Computed values

| formula | space group | system | theory | atomic volume [Å^3/atom] | expt. |
|---|---|---|---|---|---|
| C4H4Cl2HgN2O | P21/c, no. 14 | pressure: 6 GPa | rVV10 | 11 | C4H4Cl2HgN2O (P21/c) at ambient pressure: volume 13.60 Å³/atom (295 K, diffraction) |
| VZnHgGa | Pmma | - | PET-OMat-S (machine-learned potential) | 16 | - |
| SrO4 | P2/m | - | r2SCAN+D3(BJ) | 15 | - |
| SRO | P21/m, no. 11 | - | DFT-PBEsol | 12 | SrRuO3 (Pnma): volume 12.08 Å³/atom (diffraction) |